Calculations on Pd3Al2 [I4/mmm] with r²SCAN yield a zz component of the Al electric-field-gradient tensor in its principal axis system of 0.46 ×10²¹ V/m², an electric field gradient asymmetry η at the aluminum nucleus of 0.00, an unsigned quadrupole coupling constant (QCC) of Al of 1.62 MHz and a highest Al NQR frequency of 0.485 MHz.
Calculations on C$_9$H$_3$Cl$_3$N$_4$O$_5$ [P2$_1$] with r2SCAN+rVV10 shifted to the HSE06 gap yield a direct absorption onset at α = 1 μm⁻¹ of 3.76 eV, a theoretical excess of the optical onset over the energy gap of 0.07 eV, a direct absorption onset at α = 10 μm⁻¹ of 3.94 eV, an α$_{dir}$(589 nm) of 0.00 per μm and an ideal solar cell efficiency for a 0.5 μm thick absorber with direct absorption only of 0.4 %.
Calculations on CrVMoO$_6$ [P4$_2$nm] with r2SCAN+U yield a minimum vanadium–oxygen bond distance d$_{min}$ of 1.89 angstrom, a minimum molybdenum–oxygen bond distance d$_{min}$ of 1.92 angstrom and a minimum chromium–oxygen bond distance d$_{min}$ of 1.95 angstrom.
Calculations on MoCo2Ru [P4/mmm] with r²SCAN yield a bandwidth of hyperbolic dispersion of 0.00 eV and a mean ε2 over 800–2500 nm (interband only, no Drude term) of 64.
Measurements on Ce2Zn17 (R-3m) find a volume of 16.68 Å³/atom (diffraction). With r²SCAN, we obtain for Ce$_2$Zn$_{17}$ [R$\bar{3}$m] a V/N of 16 Å³/atom.
Calculations on La$_2$AlSi$_2$ [Pbam] with r²SCAN yield a magnetic moment of 0.0 Bohr magnetons per atom.
With r²SCAN, we obtain for Y$_8$P$_3$OSe$_4$ [R$\bar{3}$m] an imaginary dielectric function ε$_2$ (interband only) at 0.5 eV of 39, an imaginary dielectric function ε$_2$ (interband only) at 0.75 eV of 18, an imaginary dielectric function ε$_2$ (interband only) at 1 eV of 12, an imaginary dielectric function ε$_2$ (interband only) at 1.25 eV of 5.4, an imaginary dielectric function ε$_2$ (interband only) at 1.5 eV of 5.4 and an imaginary dielectric function ε$_2$ (interband only) at 2 eV of 3.5.
Calculations on Cu$_2$ZnAl [P4/mmm] with r²SCAN yield an average Bader charge of Cu of -0.84 e, an average Bader charge of Zn of 0.13 e and an average Bader charge of Al of 1.54 e.